PBEsol gives the (111) surface of EuF2 [Fm-3m] (6.6 Å film) a γ<sub>surf</sub> of 0.36 J m-2.

rev-vdW-DF2 gives orthorhombic ordered Ta<sub>0.5</sub>Nb<sub>0.5</sub>N (100) [Imm2, No. 44] (d<sub>slab</sub> = 4.4 Å) a mean density of states in a window of roughly ±0.2 eV centred on E<sub>F</sub> of 0.838 states/eV per atom.

rigid-ion Morse (force field) gives monoclinic Ge<sub>4</sub>Mg<sub>3</sub>O<sub>12</sub>Zn [C2, No. 5] a mean atomic volume of 11.4 Å³/atom.

PET-OMat-S+D3(BJ) (machine-learned potential) predicts that neutral S on the Te site in trigonal Al<sub>4</sub>S<sub>2</sub>SeTe [P3m1, No. 156] (relative to the pure elements, supercell of 72 atoms) has a defect formation enthalpy ΔH<sub>f</sub> of -1.78 eV.

r2SCAN gives an isolated sheet of trigonal AgP<sub>2</sub>S<sub>6</sub>Sc [P-31c, No. 163] (2-layer slab) a conduction band minimum below the vacuum level of 4.11 eV.

PBEsol gives a neutral S vacancy defect (next to 2 Ge and 1 Sn) in a sheet of GeS<sub>2</sub>Se<sub>4</sub>Sn<sub>2</sub> (supercell size: 27 atoms) (remark: doubtful) a conduction band minimum below the vacuum level of 5.04 eV.

In experiments on ZrO2 (P21/c), the formation enthalpy is -1097.5 kJ/mol (α, 298 K). PBEsol gives monoclinic zirconium oxide (remark: doubtful: it includes the strain energy of another functional's geometry) an enthalpy of formation of -3.54 eV per atom.

PBEsol gives monoclinic C<sub>3</sub>GeSi<sub>4</sub> (010) [Cm, No. 8] (d<sub>slab</sub> = 4.8 Å) a work function φ of 5.03 eV.

PBE+D3(BJ) predicts that trigonal Li<sub>2</sub>Na<sub>2</sub>S<sub>3</sub>Se [P3m1, No. 156] has a harmonic average of the effective mass of holes over crystal directions of 1.421 m_0.

PBEsol gives a neutral W vacancy in WO3 [P4/mmm] (under -0.5% of biaxial strain in the (001) plane, 32-atom cell, W-rich) (remark: doubtful) a defect formation enthalpy ΔH<sub>f</sub> of 18.41 eV.

LDA predicts that orthorhombic Cd<sub>3</sub>SeTe<sub>2</sub> (010) [Imm2, No. 44] (d<sub>slab</sub> = 20.2 Å) has an IP of 5.50 eV.

PBEsol predicts that tetragonal Mn-Zn-Al compound Mn<sub>2</sub>ZnAl [P4/mmm, No. 123] has a mean atomic volume of 12.8 Å³/atom.

In experiments on B2K2O6Zr (R-3m), the volume is 12.83 Å³/atom (diffraction). PBE gives rhombohedral B<sub>2</sub>K<sub>2</sub>O<sub>6</sub>Zr [R-3m, No. 166] a mean atomic volume of 13.4 Å³/atom.

MACE-MPA-0 (machine-learned potential) gives tetragonal ordered Zr<sub>0.5</sub>Ti<sub>0.5</sub>O<sub>2</sub> [I4<sub>1</sub>/a, No. 88] a mean atomic volume of 11.2 Å³/atom.

When Bi2GeTe4 (R-3m) is measured, the formation enthalpy is -149.8 kJ/mol (powder, 298 K, EMF of concentration cells). LDA gives rhombohedral Bi<sub>2</sub>GeTe<sub>4</sub> [R3m, No. 160] an enthalpy of formation of -0.15 eV per atom.

PBE gives a neutral Ga vacancy defect (4-fold site) in trigonal CGa<sub>2</sub>S [P3m1, No. 156] (+2% biaxial strain in the (0001) plane of the ordered structure, 36-atom supercell) (remark: doubtful: the moment doesn't fit the electron count, so bands are partly filled on this k-mesh) a calculated widest band gap in the vicinity of the Fermi level of 0.701 eV and a calculated energy gap between occupied and unoccupied states of 0.000 eV.

HSE06@PBE predicts that monoclinic GeMg<sub>2</sub>O<sub>6</sub>Si [Cm, No. 8] has a calculated E<sub>g</sub> of 4.96 eV.

PBEsol predicts that trigonal Pt-Al compound Pt<sub>2</sub>Al<sub>3</sub> (10-10) [P-3m1, No. 164] (d<sub>slab</sub> = 7.3 Å) has a work function φ of 4.77 eV.

PET-OMAD-S+D3(BJ) (machine-learned potential) predicts that a neutral Bi vacancy defect in orthorhombic bismuth selenobromide (BiSeBr) [Pnma, No. 62] (relative to the pure elements, supercell of 24 atoms) has a defect formation enthalpy ΔH<sub>f</sub> of 2.65 eV.

When Bi2O2Se (I4/mmm) is measured, the ionisation energy is 5.1 eV (n-type, valence band level). revPBE+D3(BJ) gives the (101) face of tetragonal bismuth oxyselenide (Bi<sub>2</sub>O<sub>2</sub>Se) [I4/mmm, No. 139] (d<sub>slab</sub> = 11.1 Å) an IP of 4.24 eV.

PBEsol gives Sn on the Tl site (site 5 of 5) in trigonal Li-Cd-Tl compound Li<sub>6</sub>CdTl<sub>5</sub> [P3m1, No. 156] (1-in-15 replacement) an a of 4.782 angstrom, a length of lattice vector c of 12.20 angstrom, a mean dopant-site bond length (CN = 14) of 3.130 angstrom and a change in average atomic volume of -0.207 %.

SevenNet-0 (machine-learned potential) gives neutral interstitial O in tetragonal lanthanum aluminum oxide (LaAlO<sub>3</sub>) [I4/mcm, No. 140] (relative to the pure elements, supercell of 40 atoms) a defect formation enthalpy ΔH<sub>f</sub> of 2.20 eV.

CHGNet 0.3.0 (machine-learned potential) predicts that the (001) surface of Ca2VN3 [C2/c] (17.2 Å film) has a γ<sub>surf</sub> of 0.56 J m-2.

SevenNet-l3i5 (machine-learned potential) gives a neutral O vacancy defect in rhombohedral magnesia (MgO) [R-3m, No. 166] ((111) biaxial strain ε = -2.4%, 32-atom cell, Mg-rich limit) a defect formation enthalpy ΔH<sub>f</sub> of 1.76 eV.

PET-OMat-S (machine-learned potential) gives orthorhombic CN<sub>2</sub>Nb<sub>3</sub> [Amm2, No. 38] a bulk elastic modulus of 296 GPa.

PET-OMat-S (machine-learned potential) predicts that Li2AlInW4O16 [C2] has an isotropic shear modulus μ (Hill approximation) of 60.92 GPa, a modulus of elasticity (Hill average) of 156.6 GPa, an ω<sub>max</sub>(Γ) of the simulation cell of 872.9 cm-1 and a mixing energy relative to LiAlW<sub>2</sub>O<sub>8</sub> and LiInW<sub>2</sub>O<sub>8</sub> in the P2 structure of 13.96 meV atom⁻¹.

HSE06 predicts that Bi on the Se site (next to 3 Mo) in hexagonal ordered Mo<sub>0.5</sub>W<sub>0.5</sub>Se<sub>2</sub> [P-6m2, No. 187] (1-in-16 replacement) (remark: doubtful) has a net spin magnetisation per cell of 0.000 Bohr magnetons and a maximum atom-resolved spin moment of 0.000 Bohr magnetons.

revPBE gives orthorhombic aluminum scandium nitride AlSc<sub>2</sub>N<sub>3</sub> [Immm, No. 71] (remark: doubtful: it includes the strain energy of another functional's geometry) an enthalpy of formation of -1.64 eV per atom.

PBEsol gives tetragonal yttrium scandium arsenide YScAs<sub>2</sub> (110) [P4/mmm, No. 123] (d<sub>slab</sub> = 5.6 Å) a work function φ of 4.02 eV.

PBE gives a neutral In vacancy defect in rhombohedral copper indium tin oxide CuInSn<sub>2</sub>O<sub>6</sub> [R3, No. 146] (relative to the pure elements, supercell of 40 atoms) a defect formation enthalpy ΔH<sub>f</sub> of 3.58 eV.

HSE06@PBE predicts that monoclinic hafnium tin sulfide HfSnS<sub>4</sub> (100) [P2<sub>1</sub>, No. 4] (d<sub>slab</sub> = 18.6 Å) has a calculated E<sub>g</sub> of 1.35 eV.

r2SCAN gives rhombohedral CNNbTi (11-20) [R3m, No. 160] (d<sub>slab</sub> = 4.6 Å) a mean density of states in a window of roughly ±0.2 eV centred on E<sub>F</sub> of 0.460 states/eV per atom.